According to r2SCAN+SOC, IrPtSn₄Sr₂ (Amm2) (remark: doubtful: it includes the strain energy of another functional's geometry) has a heat of formation of -0.68 eV atom⁻¹. At the HSE06 hybrid DFT level, strontium trisulfide (SrS₃) (P4̄2₁m) shows a heat of formation of -1.09 eV atom⁻¹. At the mBEEF level, AsCaCu (P6̄m2) (remark: doubtful: it includes the strain energy of another functional's geometry) shows a heat of formation of -0.86 eV atom⁻¹. At the DFT (PBEsol) level, C₂N₂Ti₃V (Cm) shows a heat of formation of -1.31 eV atom⁻¹. According to HSE06 hybrid DFT, SrSnZnSb2 (Cmc21) (remark: doubtful: it includes the strain energy of another functional's geometry) has a heat of formation of -0.46 eV atom⁻¹. According to PET-OMat-S (machine-learned potential), Al₄MoRh₆W (I4/mmm) has a heat of formation of -0.75 eV atom⁻¹. At the PET-OMAD-S (machine-learned potential) level, Si₂V₂W (P4/mbm) shows a heat of formation of -0.45 eV atom⁻¹. At the DFT (PBEsol) level, PbSnTe₄Zn₂ (P2/m) shows a heat of formation of -0.22 eV atom⁻¹. According to DFT-LDA, ZrTaN3 (Pnma) (remark: doubtful: it includes the strain energy of another functional's geometry) has a heat of formation of -1.92 eV atom⁻¹. At the r2SCAN meta-GGA level, Co₃NiRu₂ (P3m1) (remark: doubtful: it includes the strain energy of another functional's geometry) shows a heat of formation of 0.12 eV atom⁻¹. According to vdW-DF2, Ga4NP3 (P3m1) (remark: doubtful: it includes the strain energy of another functional's geometry) has a heat of formation of -0.19 eV atom⁻¹. At the r2SCAN meta-GGA level, AgAuIn₂Mg₂Te₆ (P1) shows a heat of formation of -0.56 eV atom⁻¹. According to MS-PBEl, Al₆MoTi₄W (Cm) (remark: doubtful: it includes the strain energy of another functional's geometry) has a heat of formation of -0.26 eV atom⁻¹. At the rVV10 level, a two-dimensional crystal of F₈MgO₂V₂ (C2/m) (1 monolayer) shows a heat of formation of -2.98 eV atom⁻¹. At the HSE06 hybrid DFT level, AgFH₅Sb (I4mm) (remark: doubtful: it includes the strain energy of another functional's geometry) shows a heat of formation of 0.01 eV atom⁻¹. At the r2SCAN meta-GGA level, IrO₈Ru₃ (Immm) shows a heat of formation of -1.14 eV atom⁻¹. At the vdW-DF-C09 level, MoNi₅ (Cmmm) (remark: doubtful: it includes the strain energy of another functional's geometry) shows a heat of formation of -0.08 eV atom⁻¹. According to HSE06 hybrid DFT, Ba₄Bi₃LiO₁₂ (Im3̄m) has a heat of formation of -1.84 eV atom⁻¹. According to r2SCAN meta-GGA, CsF₄Fe (Pbcm) (remark: not the ground state; doubtful) has a heat of formation of -2.81 eV atom⁻¹. At the DFT-LDA level, Cu₂NiRh (I4̄m2) (remark: doubtful: it includes the strain energy of another functional's geometry) shows a heat of formation of 0.11 eV atom⁻¹. At the vdW-DF level, Ni₄Pt₅ (C2/m) (remark: doubtful: it includes the strain energy of another functional's geometry) shows a heat of formation of -0.03 eV atom⁻¹. At the vdW-DF-cx level, Au₄Pd₃Y (Immm) (remark: doubtful: it includes the strain energy of another functional's geometry) shows a heat of formation of -0.47 eV atom⁻¹. At the DFT (PBEsol) level, Al₂As₅Ga₂In₃P₂ (Cm) shows a heat of formation of -0.30 eV atom⁻¹. According to BLYP+D3, HP2-silicon disulfide (remark: doubtful: it includes the strain energy of another functional's geometry) has a heat of formation of -0.86 eV atom⁻¹. Experimentally, SiS2 (Ibam) has a formation enthalpy of -250 kJ/mol (298 K, thermochemical tables). According to DFT (PBEsol), Ge₂Sn₂Y₃ (Cmcm) has a heat of formation of -0.83 eV atom⁻¹. At the DFT (PBEsol) level, CuMoPt₂ (P4/mmm) shows a heat of formation of -0.30 eV atom⁻¹. At the DFT (PBEsol) level, Ag₄CuRh₄ (Imm2) shows a heat of formation of 0.27 eV atom⁻¹. According to DFT (PBEsol), BiGePt₂ (Pbcm) has a heat of formation of -0.35 eV atom⁻¹. At the r2SCAN meta-GGA level, Ga₂GdPd₂Si (Cmmm) shows a heat of formation of -0.74 eV atom⁻¹. According to r2SCAN meta-GGA, Bi₂O₆SbY₆ (Fmmm) has a heat of formation of -3.00 eV atom⁻¹. According to r2SCAN+SOC, ScCuSe2 (C2/m) (remark: doubtful: it includes the strain energy of another functional's geometry) has a heat of formation of -1.30 eV atom⁻¹. At the DFT-LDA level, NbAuAl (P-6m2) (remark: doubtful: it includes the strain energy of another functional's geometry) shows a heat of formation of -0.29 eV atom⁻¹.